With PET-OMat-S (machine-learned potential), we obtain for Hf₂VN₃ (space group No. 11) a bulk modulus of 247 GPa. With PBEsol, we obtain for alumotantite (aluminium tantalate) (+1% uniaxial deformation along [010]) a mean electron mass of 0.86 m_e. With GFN1-xTB (tight binding), we obtain for W₂MoS₅Se (space group No. 8) (+2% axial strain along [010] at fixed cross-section) a calculated band gap of 1.79 eV. With PBE, we obtain for Y₃Os₄Fe₄C₆ (space group No. 69) a volume of 12.2 Å³/atom. Calculations on Na₂CuInP₂ (space group No. 115) with PET-OMAD-S (machine-learned potential) yield a volume of 19.5 Å³/atom. With PBE, we obtain for PtPd₂NiSi₄ (space group No. 6) (pressurized to 1.5 GPa) a volume of 14.4 Å³/atom. With LDA, we obtain for Pb₂PdHgO₄ (space group No. 123) (remark: doubtful: it relaxed to a cell whose proportions differ from the given one's by over 8%) a density of states within about 0.2 eV of the Fermi level of 0.185 states/eV per atom. Calculations on orthorhombic thallous iodide with GW (G0W0 from PBE) yield a calculated smallest direct gap of 3.029 eV. Experiment gives it a band gap of 2.87 eV (single crystal, 2 K, polarised reflectance).